| crystal | symmetry | case | lab value | method | remark | room-temperature resistivity [μΩ-cm] |
|---|---|---|---|---|---|---|
| L13 CuPt3 | - | - | - | PBEsol | - | 5 |
| rhombohedral SnInPdBa | R3m, rhombohedral | - | - | r²SCAN | - | 37 |
| Hf4SnPN2 | P-6m2 | - | - | PBEsol | - | 17 |
| MgZnSi | F-43m | on the lattice of MgZnGa | - | PBEsol | - | 20 |
| orthorhombic WTiTa | Imma, orthorhombic | - | - | r²SCAN | - | 52 |
| hexagonal Al5Mg | P-62m, hexagonal | using the MgGa5 cell parameters | - | PBEsol | doubtful | 6 |
| ZrPd2Au | I4/mmm | - | - | r²SCAN | - | 10 |
| Ti2TaB6 | P6/mmm | - | - | r²SCAN | - | 5 |
| trigonal TiNb3TaN5 | P3m1, trigonal | - | - | PBEsol | - | 36 |
| GaTi2N MAX phase | - | - | - | r²SCAN | - | 22 |
| tetragonal Ni2LaP2 | I4/mmm, tetragonal | - | resistivity 152 μΩ cm (polycrystal, 300 K, four-probe ac) | r²SCAN | - | 33 |
| TiNbCAs | P63mc | - | - | r²SCAN | - | 27 |
| Ti2MoSb | P4/mmm | - | - | r²SCAN | - | 32 |
| tetragonal Rh4SrP3 | P4/mmm, tetragonal | - | - | PBEsol | - | 22 |
| tetragonal NiTiSi4 | P4/mmm, tetragonal | under biaxial strain of +1.6% in the (100) plane | - | r²SCAN | - | 17 |
| tetragonal Rh3TiY2 | P4/mmm, tetragonal | - | - | PBEsol | - | 31 |
| tetragonal InZn2Rh3 | P4/mmm, tetragonal | - | - | PBEsol | - | 4 |
| NiCu3 | Pm-3m | - | Cu0.75Ni0.25 (alloy, Fm-3m): resistivity 30.6 μΩ cm (polycrystal, 293 K, annealed, nominal composition) | r²SCAN | - | 3 |
| rhombohedral IrRh3Mg4 | R-3m, rhombohedral | - | - | PBEsol | - | 8 |
| Ta4NbMoC3 | P3m1 | - | - | r²SCAN | - | 18 |
| tetragonal Au2NbTa | P4/mmm, tetragonal | - | - | r²SCAN | - | 14 |
| orthorhombic MoWTaHf | Pmmm, orthorhombic | - | - | PBEsol | - | 12 |
| orthorhombic MoNbTi2N2 | Imm2, orthorhombic | using the Ti2VMoN2 cell parameters | - | PBEsol | - | 66 |
| WMo7 | Cmmm | - | - | r²SCAN | - | 6 |
| rhombohedral Ga3Zn3Ti | R-3m, rhombohedral | - | - | PBEsol | - | 16 |
| cubic niobium monoxide | Pm-3m, cubic | uniaxial [111] strain of +1%, laterally clamped | unstrained NbO (Pm-3m): resistivity 21 μΩ cm (295 K) | r²SCAN | - | 19 |
| tetragonal AlGaNiPd | P4mm, tetragonal | - | - | r²SCAN | - | 11 |
| orthorhombic Ta4GeSi7 | Pmm2, orthorhombic | - | - | r²SCAN | - | 10 |
| orthorhombic AlCuAu4 | Cmmm, orthorhombic | - | - | r²SCAN | - | 9 |
| orthorhombic Ir2W | Cmcm, orthorhombic | using the WNi2 cell parameters | - | r²SCAN | - | 10 |
| orthorhombic AlZrSb2 | Amm2, orthorhombic | - | - | PBEsol | - | 19 |
| rhombohedral Y3O | R-3c, rhombohedral | - | - | PBEsol | - | 63 |